| crystal | space group | system | observed | functional | remark | ionization potential [eV] |
|---|---|---|---|---|---|---|
| GeHfO4 | I-4m2, No. 119 | (100) face, 7.7 Å film | - | DFT-LDA | - | 7.02 |
| MgO | - | (110) face, 8.9 Å film | MgO (Fm-3m): ionisation energy = 9.1 eV (UPS) | r2SCAN meta-GGA | - | 4.84 |
| BiSbTe3 | R3m, No. 160 | free-standing 2D crystal, 1 layer | - | PBE+D3(BJ) | - | 5.09 |
| SeZn | - | (110) face, 7.9 Å film | ionisation energy = 6.82 eV ((110) face, photothreshold) | HSE06 hybrid DFT | - | 6.27 |
| GaSb | - | (110) face, 11.0 Å film | ionisation energy = 4.91 eV ((110) face) | DFT (PBE) | - | 4.50 |
| GaInSe3 | R3c, No. 161 | (11-20) face, 3.4 Å film | - | r2SCAN meta-GGA | - | 6.26 |
| double perovskite La2LiO6Ta | - | (010) face, 11.5 Å film | - | DFT (PBE) | - | 5.57 |
| In2SeS | R3m | sheet, 1 layer | - | DFT-LDA | doubtful | 6.32 |
| AgInS2 | Pna21 | (100) surface, 10.5 Å film | - | r2SCAN meta-GGA | - | 5.93 |
| BP | - | sheet | - | PBE+D3 | - | 5.11 |
| GaS | - | free-standing 2D crystal | - | DFT (PBE) | - | 6.05 |
| AsSbSeTe2 | R3m, No. 160 | free-standing 2D crystal, 1 layer | - | PW91 | doubtful | 4.81 |
| Ge2Sb4SeTe7 | Cm, No. 8 | free-standing 2D crystal, 1 layer | - | r2SCAN meta-GGA | doubtful | 4.59 |
| WMoTe4 | Cm | sheet, 1 layer | - | revPBE | - | 4.67 |
| ZrGeO4 | I41/a | (001) surface, 10.5 Å film | - | DFT (PBE) | - | 7.48 |
| chalcopyrite CuInSe2 | I-42d, No. 122 | (110) face, 4.1 Å film | CuInSe2 (I-42d): ionisation energy = 5.65 eV (single crystal, (011) face, photoelectron spectroscopy) | WC | - | 5.14 |
| alpha-quartz SiO2 | P3121 | (10-10) surface, 11.6 Å film | SiO2 (amorphous): ionisation energy = 9.4 eV | DFT (PBE) | - | 7.43 |
| t-HfO2 | - | (100) face, 9.0 Å film | - | r2SCAN meta-GGA | - | 5.29 |
| Sb3GaSe4Te2 | Cm | sheet, 2 layers | - | DFT-LDA | doubtful | 4.99 |
| F4Pb | I4/mmm, No. 139 | free-standing 2D crystal, 2 layers | - | PBE+D3(BJ) | - | 10.58 |
| 2H-CSi | - | (10-10) face, 13.4 Å film, hydrogen-capped | - | optB88-vdW | - | 5.04 |
| BiRb3 | - | film with its surfaces parallel to the (0001) planes, about 12 Å thick | - | WC | - | 2.16 |
| Hf2S8TiZr | C2/m, No. 12 | free-standing 2D crystal, 1 layer | - | DFT-LDA | - | 6.34 |
| MgTe | - | film with its surfaces parallel to the (10-10) planes, about 7 Å thick, with Se for the outermost Te | - | HSE06 hybrid DFT | - | 6.09 |